Simulation summary

monoclinic BaCsO₃Pd (C2/m) by HSE06 => calculated Eg 0.96 eV
BiNiO3 (P-1) by HSE06 => calculated Eg 1.52 eV; vs observed: band gap 1.1 eV (triclinic distorted perovskite, powder, soft X-ray emission and absorption)
monoclinic CTe₃Ti₃ (P2₁/m) by r2SCAN+rVV10 => calculated Eg 0.00 eV
rhombohedral bismuth sulphide (R3̄c) by HSE06 => calculated Eg 1.47 eV; vs observed: Bi2S3 (orthorhombic, Pnma): band gap 1.3 eV
C20H10O2 (C2/c) by HSE06 => calculated Eg 2.55 eV
trigonal CdCl₆MnPb (P3̄1c) by HSE06 => calculated Eg 4.41 eV
monoclinic Br₃HPu₂ (C2/m) by HSE06 => calculated Eg 0.16 eV
monoclinic AgHO₆V₂ (C2/c) by HSE06 => calculated Eg 3.12 eV
monoclinic AgS₂SeTlZr (P2₁/m) by HSE06 => calculated Eg 1.29 eV
monoclinic CrNiO₈P₂ (P2₁/m) by HSE06 => calculated Eg 1.69 eV
monoclinic K₂(HCO₃)F·H₂O (P2₁/m) by r²SCAN => calculated Eg 5.58 eV
tetragonal HgIK (P4/nmm) by HSE06 => calculated Eg 1.01 eV
monoclinic CsO₇P₂Pd (C2) by r²SCAN => calculated Eg 1.12 eV
rhombohedral Ag₃F₈Li₃Zn (R3̄m) by HSE06 => calculated Eg 3.87 eV
monoclinic CaN₆Y₅ (C2/m) by r²SCAN => calculated Eg 0.00 eV
Cs2PdClF3 (Amm2) by HSE06 => calculated Eg 3.90 eV
monoclinic Cl₆NpY (C2) by HSE06 => calculated Eg 3.58 eV
orthorhombic F₁₁Fe₆O (Amm2) by HSE06 => calculated Eg 1.27 eV
rhombohedral Br₈GePb₃ (R3̄m) by HSE06 => calculated Eg 2.72 eV
rhombohedral HoSe₂Tl (R3̄m) by r2SCAN+rVV10 (remark: 4f levels left out) => calculated Eg 1.41 eV
orthorhombic Gd₂N₄Np (Pbam) by r²SCAN => calculated Eg 1.04 eV
tetragonal F₆IrLiNi (P4₂nm) by HSE06 => calculated Eg 4.28 eV
tetragonal BiIn₂Te₄ (I4/m) by r2SCAN+rVV10 => calculated Eg 0.61 eV
trigonal Br₆CrSc (P3̄1c) by HSE06 => calculated Eg 3.21 eV